Simulation summary

With rev-vdW-DF2, we obtain for InCuSe2 in R-3m a volume of 27.4 Å³ per atom. When InCuSe2 (I-42d) is measured, the volume is 24.26 Å³/atom (diffraction).
Calculations on silica in C2 (-0.8% isotropic strain within the (010) plane) with r2SCAN yield a lowest optical phonon at the zone centre (negative if imaginary) of 37.61 cm⁻¹.
Calculations on KAgF6 in R-3m with LDA yield an elastic Debye temperature of 237.3 K.
With PET-OMAD-S (machine-learned potential), we obtain for ordered Sr0.5Ca0.5BiBS4 in Cm (remark: doubtful: it relaxed to a cell whose proportions differ from the given one's by over 8%) a volume of 22.3 Å³ per atom.
Calculations on Sn3S4Te2 in P-3m1 with r2SCAN+rVV10 yield a density of states within about 0.2 eV of the Fermi level of 0.246 states/eV per atom, a shear modulus (Hill average) of 13.87 GPa, a Young's modulus (Hill average) of 36.20 GPa, an elastic constant C11 of 84.35 GPa, an elastic constant C12 of 40.86 GPa and an elastic constant C13 of 13.39 GPa.
With PBEsol, we obtain for Cd2HgBe2Te5 in R3m a volume of 29.2 Å³ per atom.
With r2SCAN, we obtain for NbTi3C4 in Cmmm a volume of 10.4 Å³ per atom.
With sX-LDA, we obtain for BaCu3O4 in Cmmm (+3% uniaxial strain along [001]) (remark: doubtful) a largest spin moment on one atom of 0.777 μB.
With r2SCAN, we obtain for Ta6C5 in C2/m a shortest distance from C to its first shell of neighbours of 2.129 Å and a longest distance from C to its first shell of neighbours of 2.253 Å.
Calculations on HfSSe in P-3m1 with r2SCAN+D3(BJ) yield a formation energy of -1.72 eV per atom.
Calculations on 1T-palladium ditelluride with rev-vdW-DF2 yield a density of states within about 0.2 eV of the Fermi level of 0.511 states/eV per atom and a mean Fermi velocity of 6.277 10⁵ m/s.
Calculations on Hf3AgCu2 in P4/mmm with TM yield a volume of 17.2 Å³ per atom.
Calculations on ThCr2Si2-type LaNi2As2 (+0.75% isotropic strain within the (001) plane) with BLYP yield a density of states within about 0.2 eV of the Fermi level of 0.483 states/eV per atom.
With PBEsol, we obtain for ordered Ga0.625Al0.375P0.625As0.375 in P3m1 a formation energy of -0.41 eV per atom.
With MACE-MPA-0 (machine-learned potential), we obtain for Mg3Cd3Se2Te4 in P3m1 (+1% biaxial strain in the (0001) plane) an energy relative to the unstrained cell of 1.291 meV/atom and a mean in-plane stress, positive in tension of 0.614 GPa.
With SevenNet-l3i5 (machine-learned potential), we obtain for NiPtCuAl in Pmmm a lowest optical phonon at the zone centre (negative if imaginary) of 115.5 cm⁻¹.